Simulation summary

ordered Al2Se1.5S1.5 (Cm), -0.5% uniaxial strain along [001] / HSE06+D3(BJ) / theoretical smallest direct gap: 2.315 eV / strain energy per atom: 0.180 meV atom⁻¹ / uniaxial stress (tension positive): -0.569 GPa
ordered CuIn0.5Ga0.5O2 (P2/m) / DD-r2SCANH / theoretical smallest direct gap: 2.409 eV
InAl2N3 (P3m1) / SCAN0 / theoretical smallest direct gap: 3.228 eV
Na2ScSbTe4 (P2/m) / HSE / theoretical smallest direct gap: 1.587 eV
Cu4ZrS4 (I-42m), +1.6% biaxial strain in the (110) plane, other dimensions held / HISS / theoretical smallest direct gap: 3.358 eV
InGaAl2P4 (Cm) / HSE / theoretical smallest direct gap: 2.527 eV
GeSn2S3Se3 (R3) / r²SCAN / theoretical smallest direct gap: 1.186 eV
SnSe2 (I-42d) / r²SCAN / theoretical smallest direct gap: 1.697 eV [expt.: SnSe2 (CdI2 type, P-3m1): smallest direct gap = 1.97 eV (single crystal, 77 K, allowed direct transitions, optical absorption edge)]
SbAsN6 (R3), +1% uniaxial strain along [11-20] / PBEsol+D3(BJ) / theoretical smallest direct gap: 0.874 eV
ordered Cs0.5Rb0.5PF4 (C2), on the lattice of CsRbAs2F8 / GGA-PBEsol / theoretical smallest direct gap: 4.707 eV
RbK2F3 (Immm) / HISS / theoretical smallest direct gap: 8.217 eV
InGa2AlSb4 (I-4), +3% uniaxial strain along [110] / HSE / theoretical smallest direct gap: 0.783 eV / strain energy per atom: 6.620 meV atom⁻¹ / uniaxial stress (tension positive): 2.294 GPa
silver antimony sulfide (AgSbS2) (Pnma) / HSE / theoretical smallest direct gap: 2.050 eV [expt.: AgSbS2 (miargyrite, monoclinic, Cc): band gap = 1.72 eV (powder, diffuse reflectance spectroscopy)]
CaSb2S3O (Cm), on the lattice of CaIn2S3O / HSE / theoretical smallest direct gap: 1.630 eV
GaAl2P2As (I-4m2), +1.5% uniaxial strain along [110] / rSCAN / theoretical smallest direct gap: 1.953 eV
rock salt magnesium oxide, -1% uniaxial strain along [001] / WC / theoretical smallest direct gap: 4.635 eV [expt.: unstrained MgO (rock-salt, Fm-3m): band gap = 7.8 eV (approximate)]
Ba5AsP7 (Cm) / WC / theoretical smallest direct gap: 0.948 eV
Au2CdSiTe4 (I-4) / mBJ / theoretical smallest direct gap: 0.354 eV
AgAlSe2 (I-42d), on the lattice of AgAlS2 / B1WC / theoretical smallest direct gap: 2.706 eV [expt.: unstrained AgAlSe2 (I-42d): band gap = 2.55 eV]
zinc telluride (ZnTe) (P6422), -2.4% biaxial strain in the (11-20) plane / WC / theoretical smallest direct gap: 0.239 eV [expt.: unstrained ZnTe (F-43m): band gap = 2.39 eV (2 K)]
In2Al5As4P3 (R3m), -1% biaxial strain in the (0001) plane / vdW-DF-cx / theoretical smallest direct gap: 1.119 eV
ScInAl2N4 (C2/m) / HSE / theoretical smallest direct gap: 3.316 eV / GH: 153.4 GPa / isotropic Young's modulus in the Voigt–Reuss–Hill (VRH) scheme: 378.0 GPa / Poisson's ratio νH in the Hill approximation: 0.232 / longitudinal sound velocity vl (polycrystalline): 8.878 km/s / transverse acoustic velocity vT in polycrystalline form: 5.243 km/s
AgGaTe2O8 (C2/m), on the lattice of AgInTe2O8 / HSE / theoretical smallest direct gap: 2.155 eV
Si2C3 (I-4m2) / TASK / theoretical smallest direct gap: 2.116 eV